compound & symmetry & system & method & remark & result & observed \\
\hline
CoLa$_{6}$Te$_{2}$ & P31m & Ba substitutional on La ($\mathrm{Ba_{La}}$) (13-fold site), 1 in 18 & DFT (r2SCAN) & doubtful: the cells may differ in a second way, such as a distortion that only some of them made, so their differences needn't come from the stated change & length of lattice vector a 8.811 Å; c-axis lattice parameter 4.125 Å; average distance from the dopant site to its 13 nearest neighbors 3.811 Å; relative change in mean atomic volume 1.915 % & - \\
HfAs & R3m & - & DFT (r2SCAN) & - & length of lattice vector a 3.732 Å; c-axis lattice parameter 19.68 Å & - \\
wurtzite-derived beryllium silicon nitride & - & Cl substitutional on N ($\mathrm{Cl_{N}}$) (site 1 of 2), 3.12% Cl & hybrid DFT (HSE06) & - & length of lattice vector a 5.013 Å; cell length b 5.758 Å; c-axis lattice parameter 4.707 Å; average distance from the dopant site to its 4 nearest neighbors 2.203 Å; relative change in mean atomic volume 2.541 % & - \\
BaMgPt2In & I-4m2 & - & DFT (r2SCAN) & - & length of lattice vector a 4.424 Å; c-axis lattice parameter 11.96 Å & - \\
Mg2Cd2Se3Te & C2 & Cu substituting for Cd, 8.33% Cu & DFT (r2SCAN) & - & length of lattice vector a 13.66 Å; cell length b 6.129 Å; c-axis lattice parameter 6.123 Å; average distance from the dopant site to its 4 nearest neighbors 2.488 Å; relative change in mean atomic volume -1.268 % & - \\
Sb$_{4}$Te$_{3}$ & R-3m & Cr substitutional on Sb ($\mathrm{Cr_{Sb}}$) (3-fold site), 1 in 16 & DFT (r2SCAN) & - & length of lattice vector a 4.323 Å; c-axis lattice parameter 41.74 Å; average distance from the dopant site to its 3 nearest neighbors 2.878 Å; relative change in mean atomic volume -3.536 % & - \\
Ge$_{3}$La$_{2}$O$_{2}$Sc$_{4}$ & I4/mmm & C substitutional on O ($\mathrm{C_{O}}$), 1 in 6 & DFT (r2SCAN) & - & length of lattice vector a 4.354 Å; c-axis lattice parameter 23.77 Å; average distance from the dopant site to its 4 nearest neighbors 2.184 Å; relative change in mean atomic volume 1.240 % & - \\
TiRh3 & Pm-3m & In substituting for Ti, 1 in 8 & DFT (r2SCAN) & - & length of lattice vector a 3.834 Å; average distance from the dopant site to its 12 nearest neighbors 2.756 Å; relative change in mean atomic volume 1.053 % & - \\
CdAs$_{2}$ (cadmium diarsenide) & P4$_{1}$2$_{1}$2 & - & hybrid DFT (HSE06) & - & length of lattice vector a 5.645 Å; c-axis lattice parameter 20.76 Å; D$_{calc}$ 5.267 g/cm³; average distance from each atom to its closest neighbor 2.484 Å; smallest interatomic separation 2.399 Å & CdAs2 (tetragonal, I4122): density = 5.64 g/cm³ \\
hexagonal WC & P-6m2 & - & DFT (r2SCAN) & - & length of lattice vector a 2.913 Å; c-axis lattice parameter 2.836 Å & a = 2.9, c = 2.83 Å (hexagonal) \\
Zn4STe3 & P3m1 & Au substituting for Zn (site 4 of 4), 1 in 16 & DFT (r2SCAN) & - & length of lattice vector a 4.186 Å; c-axis lattice parameter 13.88 Å; average distance from the dopant site to its 4 nearest neighbors 2.681 Å; relative change in mean atomic volume 0.171 % & - \\
FeHf$_{6}$Se$_{2}$ & P31m & - & DFT (r2SCAN) & - & length of lattice vector a 7.477 Å; c-axis lattice parameter 3.460 Å & - \\
Sn8Ge7Si & P1 & P substituting for Ge (site 6 of 7), 1 in 14 & DFT (r2SCAN) & - & length of lattice vector a 4.321 Å; cell length b 7.534 Å; c-axis lattice parameter 14.72 Å; average distance from the dopant site to its 4 nearest neighbors 2.539 Å; relative change in mean atomic volume -0.181 % & - \\
Ag$_{4}$Al$_{5}$ & C2/m & Pd substitutional on Ag ($\mathrm{Pd_{Ag}}$) (next to 5 Ag and 7 Al), 1 in 12 & DFT (r2SCAN) & - & length of lattice vector a 9.143 Å; cell length b 3.069 Å; c-axis lattice parameter 11.20 Å; average distance from the dopant site to its 12 nearest neighbors 2.813 Å; relative change in mean atomic volume -1.127 % & - \\
NbZn$_{3}$ & P-6m2 & - & DFT (r2SCAN) & - & length of lattice vector a 2.826 Å; c-axis lattice parameter 8.931 Å; D$_{calc}$ 7.771 g/cm³; average distance from each atom to its closest neighbor 2.712 Å; mean Nb–neighbor distance (12 nearest neighbors) 2.842 Å & - \\
Ag3PS4 & Pmn21 & Al substituting for P, 1 in 4 & DFT (r2SCAN) & - & length of lattice vector a 7.635 Å; cell length b 6.851 Å; c-axis lattice parameter 6.632 Å; average distance from the dopant site to its 4 nearest neighbors 2.239 Å; relative change in mean atomic volume 1.016 % & - \\
Hf$_{2}$S$_{7}$TeZr$_{2}$ & Pm & Ta substitutional on Zr ($\mathrm{Ta_{Zr}}$) (next to 4 S and 2 Te), 1 in 4 & r²SCAN+D3(BJ) & - & length of lattice vector a 6.316 Å; cell length b 3.640 Å; c-axis lattice parameter 12.14 Å; average distance from the dopant site to its 6 nearest neighbors 2.588 Å; relative change in mean atomic volume -2.335 % & - \\
Se$_{4}$TaW & P-6m2 & Mo substitutional on W ($\mathrm{Mo_{W}}$), 1 in 4 & r²SCAN+rVV10 & - & length of lattice vector a 3.383 Å; c-axis lattice parameter 13.06 Å; average distance from the dopant site to its 6 nearest neighbors 2.552 Å; relative change in mean atomic volume 0.097 % & - \\
CeRuSi$_{3}$ & I4mm & - & DFT (r2SCAN) & - & length of lattice vector a 4.174 Å; c-axis lattice parameter 9.945 Å; D$_{calc}$ 6.239 g/cm³; average distance from each atom to its closest neighbor 2.479 Å; smallest interatomic separation 2.331 Å & a = 4.211, c = 9.92 Å (tetragonal BaNiSn3 type, powder X-ray diffraction) \\
S$_{4}$SeSr$_{5}$ & C2/m & - & hybrid DFT (HSE06) & - & length of lattice vector a 14.27 Å; cell length b 4.300 Å; c-axis lattice parameter 10.54 Å; D$_{calc}$ 3.809 g/cm³; average distance from each atom to its closest neighbor 3.015 Å; β (conventional cell) 119.5 deg & - \\
Al$_{3}$As$_{3}$Ga$_{4}$P$_{4}$ & R3m & Zn substitutional on Al ($\mathrm{Zn_{Al}}$) (site 3 of 3), 1 in 9 & DFT (r2SCAN) & - & length of lattice vector a 3.916 Å; c-axis lattice parameter 67.50 Å; average distance from the dopant site to its 4 nearest neighbors 2.421 Å; relative change in mean atomic volume -0.196 % & - \\
In$_{2}$Sb$_{4}$SnZn & I-42m & - & DFT (r2SCAN) & - & length of lattice vector a 6.432 Å; c-axis lattice parameter 12.91 Å; D$_{calc}$ 5.599 g/cm³; average distance from each atom to its closest neighbor 2.726 Å; smallest interatomic separation 2.661 Å & - \\
Hf3ZrN2 & C2/m & F substituting for N (next to 4 Hf and 2 Zr), 1 in 12 & DFT (r2SCAN) & - & length of lattice vector a 11.84 Å; cell length b 3.243 Å; c-axis lattice parameter 11.23 Å; average distance from the dopant site to its 6 nearest neighbors 2.406 Å; relative change in mean atomic volume 0.312 % & - \\
Pt$_{2}$Si (diplatinum silicide) & P31m & Cr substitutional on Pt ($\mathrm{Cr_{Pt}}$) (4-fold site), 1 in 18 & DFT (PBEsol) & - & length of lattice vector a 6.468 Å; c-axis lattice parameter 3.552 Å; average distance from the dopant site to its 4 nearest neighbors 2.471 Å; relative change in mean atomic volume -0.128 % & - \\